Computed values

According to PBEsol, tetragonal Ba2BiTaO6 (P4/mmm, no. 123) has a V/N of 15.6 Å³/atom.
At the MACE-MPA-0 (machine-learned potential) level, CoAuCu2Sn4 (P2/m) shows a V/N of 19.8 Å³/atom.
According to SevenNet-0 (machine-learned potential), monoclinic Ga2AlBN4 (Pm, no. 6) (-3% biaxial strain in the (001) plane) has a ΔE vs. the undeformed cell of 24.24 meV per atom and an average in-plane stress (tensile positive) of -13.54 GPa.
At the PBE level, α-quartz silica (P3_221, no. 154) (remark: doubtful) shows a hole effective mass (harmonic mean over directions) of 3.443 m_e.
According to PBE, rhombohedral lanthanum ferrite (at 4 GPa) has a hole effective mass (harmonic mean over directions) of 0.604 m_e and a maximum local spin moment of 3.882 μB. As measured, LaFeO3 (orthorhombic perovskite, Pnma) at ambient pressure has an ordered moment of 4.6 μB (for Fe).
At the LAK level, orthorhombic Ta5MoC6 (Cmmm, no. 65) (remark: doubtful: it includes the strain energy of another functional's geometry) shows a formation energy from the elements of -0.53 eV per atom.
At the SevenNet-l3i5 (machine-learned potential) level, monoclinic PbCrSi (C2, no. 5) shows a lowest optical phonon frequency at Γ (imaginary shown as negative) of 34.47 cm-1.
At the PET-OMat-S (machine-learned potential) level, MoFeGa2Ge2 (P-4m2) (remark: without LO-TO splitting) shows a top zone-centre optical mode of 245 cm-1.
At the rev-vdW-DF2 level, SnMgS2 (P4mm) (at 4 GPa) (remark: doubtful) shows an electronic density of states near the Fermi level (within about 0.4 eV) of 0.093 states/eV per atom.
According to PBE, orthorhombic GaAlSb2 (Pmn2_1, no. 31) has an electron effective mass of 0.03 m_e.
According to SevenNet-0 (machine-learned potential), Ga6AsN5 (P31m) has a V/N of 13.5 Å³/atom.
According to PBEsol, zinc-blende GaN (F-43m) (+1% uniaxial strain along [111]) has an a-axis length of 4.506 angstrom, a crystal density of 6.078 g cm⁻³, an average nearest-neighbor distance ⟨d_NN⟩ of 1.949 angstrom, a shortest center-to-vertex distance in the Ga coordination polyhedron of 1.949 angstrom, a first-shell Ga bond distance (max.) of 1.958 angstrom and a mean strain normal to the load axis of -0.171 %. Measurements on unstrained GaN (zincblende, F-43m) find a density of 6.095 g/cm³. Measurements on unstrained GaN (β, F-43m) find a = 4.52 Å.
At the PBEsol level, orthorhombic HfSnO4 (Cmmm, no. 65) (+2.4% biaxial strain in the (001) plane) shows a lowest optical phonon frequency at Γ (imaginary shown as negative) of 120.3 cm-1.
At the GW (G0W0 from PBE) level, trigonal WMoSe3Te (P3m1, no. 156) (-1.5% uniaxial strain along [11-20]) (remark: doubtful) shows a calculated band gap of 1.02 eV.
At the PBE level, ZrRuC (P-62m) (+2.4% biaxial strain in the (11-20) plane) shows an electronic density of states near the Fermi level (within about 0.2 eV) of 0.479 states/eV per atom and an average in-plane stress (tensile positive) of 9.978 GPa.
According to r2SCAN, HfGe4SiN8 (R3m) (-1.6% biaxial strain in the (10-10) plane) has a V/N of 10.0 Å³/atom.